Compound, Symmetry, System, Functional, Volume per atom [Å^3/atom], measured
WS2, P63/mmc, -, PBE+D3(BJ), 17.4, volume = 17.68 Å³/atom (diffraction)
AgCu2In, F-43m, under an applied pressure of 6 GPa, r²SCAN, 14.7, -
Ba2BiNbO6, Amm2, -, r²SCAN, 16.9, -
rock-salt InN, Fm-3m, -, PBE, 13.0, InN (P63mc): volume = 15.39 Å³/atom (diffraction)
Na4CaTe2Cl2, I4/mmm, -, PBE, 28.6, -
δ3-MoN, -, uniaxial strain ε = +3% along [0001], PBEsol, 10.0, unstrained MoN (P63mc): volume = 10.01 Å³/atom (diffraction)
ordered Sn0.125Ge0.875, Pmm2, -, LDA, 23.2, -
ordered Ge0.125Si0.875, Amm2, -1% biaxial strain parallel to (100), LDA, 19.5, -
KInSe2, I-42d, -, PET-OMat-S (machine-learned potential), 34.6, KInSe2 (C2/c): volume = 31.17 Å³/atom (diffraction)
Fe4Co3Ni, Im-3m, -2% uniaxial strain along [111], PBE, 11.4, -
ordered HgS0.5Se0.5, P3m1, -1.5% biaxial strain parallel to (0001), PET-OMat-S (machine-learned potential), 28.4, -
Tl2In2Cr2O7, P-3m1, -, PBE+U, 18.6, -